PBE+U gives rutile FeF2 in P42/mnm a computed E_g of 2.91 eV. PBEsol gives SrHf2TaN5 in #8 an atomic volume of 13.5 Å³ per atom. r2SCAN+U gives Cs2Sr2Co2O7 in P-31m a largest atomic magnetic moment of 2.96 μB, a saturation magnetization of 0.00 T and an energy gain of the FM state over the most stable alternative spin configuration of -159 meV per magnetic atom. r2SCAN gives HfTiO4 in #141 a ρ of 6.62 g/cc, an energy relative to the most stable decomposition products of 108 meV per atom and a crystal binding energy relative to isolated atoms of 7.19 eV/atom. Measurements on HfTiO4 (Pbcn) find a density of 7.21 g/cm³. a Pourbaix diagram (r2SCAN+U, with tabulated energies of ions and oxides) predicts that CeMn2O6 in #162 has a worst-case fractional loss of atoms except O and H by dissolution or volatilisation at pH 14 for potentials from 0.6 to 1.5 V of 67 % and a volume of oxygen-bearing solid products relative to the original volume at the maximum Pourbaix decomposition energy (pH 14, 0.6 to 1.5 V) of 0.4. r2SCAN predicts that CoRh3 in P63/mmc has an atomic volume of 13.2 Å³ per atom. r2SCAN gives Mn3Ni8Sb5 in Pm-3m an atomic volume of 14.5 Å³ per atom. the RPA on formation and cohesion (on PBEsol's orbitals) gives Li4Sn in #166 an E_coh (RPA) of 2.17 eV/atom.